- orthorhombic ReFeP in Pnma: r²SCAN E$_{form}$ -0.27 eV/atom
- Rb3Bi2V3O12 in C2/c: r²SCAN E$_{form}$ -2.27 eV/atom
- Ni2Mo3O11 in P-1: r²SCANh E$_{form}$ -1.90 eV/atom
- MgNb2O6 in I41/amd: HSE E$_{form}$ -2.79 eV/atom [lab value: MgNb2O6 (Pbcn): formation enthalpy -2576 kJ/mol (powder, DSC heat of reaction of MgO with Nb2O5)]
- trigonal Zr$_3$Ti$_3$W$_4$Se$_6$S$_{14}$ in P3: r²SCAN+rVV10 E$_{form}$ -1.28 eV/atom
- cubic BaBi$_3$ in Pm-3m: r²SCAN+rVV10 E$_{form}$ -0.56 eV/atom
- monoclinic Cu$_2$ZnGe$_5$P$_8$ in C2: r²SCAN E$_{form}$ -0.17 eV/atom
- Pt11Ge6 in C222: r²SCAN E$_{form}$ -0.38 eV/atom
- trigonal Ag$_{15}$AuHg$_3$In$_5$ in P-3m1: r²SCAN E$_{form}$ -0.02 eV/atom
- TbFeSi in P4/nmm: GGA-PBEsol E$_{form}$ -0.69 eV/atom
- trigonal Zr$_7$C$_4$N$_2$S$_2$ in P-3m1: r²SCAN E$_{form}$ -1.39 eV/atom
- Hf5Te2 in I4/mmm: r²SCAN+rVV10 E$_{form}$ -0.48 eV/atom